Calculated properties

## V2ReS6 (Cm), ε_[010] = -0.75%, uniaxial
r2SCAN+rVV10 results
electronic DOS in a window of about ±0.2 eV centered on the Fermi energy: 0.409 states/eV per atom
strain energy: 0.637 meV/atom
uniaxial stress σ (positive in tension): -1.558 GPa

## BaCaPbSe$_4$Sr (P1)
PET-MAD-S 1.6+D3(BJ) (machine-learned potential) results
polycrystalline shear wave velocity: 2.338 km s⁻¹
Debye temperature from elastic wave velocities: 248.1 K

## C11H12FIN4O3 (P1), at 1 GPa
DFT-LDA results
electron effective mass: 1.84 m_0

## Al$_7$CoMoTa$_2$ (Cm)
PET-OMat-S (machine-learned potential) results
formation energy from the elements: -0.25 eV/atom

## MoCo5Si4 (P4/mmm)
rev-vdW-DF2 results
remark: doubtful: it includes the strain energy of another functional's geometry
formation energy from the elements: -0.37 eV/atom

## CoMnS$_3$ (P2$_1$/m)
PET-OMat-S (machine-learned potential) results
Hill shear modulus: 45.06 GPa
polycrystalline Young's modulus (Hill): 109.2 GPa
VRH Poisson's ratio: 0.212
v$_L$ (polycrystal): 5.238 km s⁻¹
polycrystalline shear wave velocity: 3.168 km s⁻¹
Debye temperature from elastic wave velocities: 417.8 K

## BaLa$_2$O$_6$Sr$_3$ (C2)
DFT (PBEsol) results
mean atomic volume: 17.2 Å³ per atom

## Bi$_2$Hf$_6$P (P$\bar{6}$2m)
HSE06 hybrid DFT results
remark: doubtful: it includes the strain energy of another functional's geometry
formation energy from the elements: -0.52 eV/atom

## CoFeNiV (Pmmm)
DFT (PBEsol) results
remark: doubtful
μ$_{orb}$ of the most magnetic element: 0.044 Bohr magnetons
Hill shear modulus: 134.0 GPa
polycrystalline Young's modulus (Hill): 337.9 GPa
VRH Poisson's ratio: 0.261
v$_L$ (polycrystal): 6.913 km s⁻¹
polycrystalline shear wave velocity: 3.934 km s⁻¹

## MnAsSiO (Pmma)
MS-B86bl results
remark: not the ground state; doubtful: it includes the strain energy of another functional's geometry
formation energy from the elements: -0.42 eV/atom

## Br$_2$CoCuI$_2$ (P1)
r2SCAN meta-GGA results
mean atomic volume: 32.6 Å³ per atom

## AlNbRh$_2$ (Fm$\bar{3}$m)
BLYP results
formation energy from the elements: -0.65 eV/atom

## C6H6N4O2 (P-1), +2% biaxial strain in the (100) plane
HSE06+D3(BJ) results
remark: doubtful
directional harmonic mean hole mass ⟨1/m$_h$*⟩⁻¹: 4.906 m_0

## N$_7$Nb$_4$Ti$_3$ (R$\bar{3}$m), at 1.5 gigapascals
r2SCAN meta-GGA results
mean atomic volume: 10.2 Å³ per atom

## BaBrS (C2/m)
WC results
directional harmonic mean hole mass ⟨1/m$_h$*⟩⁻¹: 2.741 m_0

## Ge$_2$Hf$_3$Ni$_3$Si (P$\bar{6}$2m)
r2SCAN meta-GGA results
density ρ: 10.99 g/cm³
mean nearest-neighbour (NN) spacing: 2.520 angstrom
lattice parameter along the a axis: 6.393 angstrom
length of lattice vector c: 3.777 angstrom
average Ni-site bond length (12 nearest neighbors): 2.741 angstrom

## NbW4PtAl2 (Pm)
r2SCAN meta-GGA results
density ρ: 14.28 g/cm³
mean nearest-neighbour (NN) spacing: 2.547 angstrom
lattice parameter along the a axis: 4.914 angstrom
b-axis length: 5.004 angstrom
length of lattice vector c: 5.094 angstrom
β angle of the conventional unit cell: 90.10 °

## N$_2$TiZr (C2)
r2SCAN+SOC results
electronic DOS in a window of about ±0.4 eV centered on the Fermi energy: 0.404 states/eV per atom

## KNbSe$_2$ (P6$_3$/mmc)
MACE-MPA-0 (machine-learned potential) results
B$_0$: 69 GPa

## B$_2$Np (P6/mmm)
HSE06 hybrid DFT results
mean atomic volume: 12.0 Å³ per atom
expt.: volume 11.49 Å³/atom (diffraction)

## Al$_2$AsGa$_2$N$_3$ (P3m1), -2.4% uniaxial strain parallel to [0001]
OFR2 results
mean atomic volume: 13.2 Å³ per atom

## Ag$_3$C$_6$CdKN$_6$ (P312), under biaxial strain of +1% in the (0001) plane
PBE0 results
calculated smallest valence-to-conduction band gap at the same k-point: 4.357 eV

## Mg2SiGeO6 (P1), +0.75% uniaxial strain along [001]
PET-OMat-S (machine-learned potential) results
mean atomic volume: 11.3 Å³ per atom

## La$_2$Pt$_3$Zn$_3$ (Amm2)
MACE-MPA-0 (machine-learned potential) results
softest optical mode frequency at q = 0 (negative if unstable): 44.47 cm-1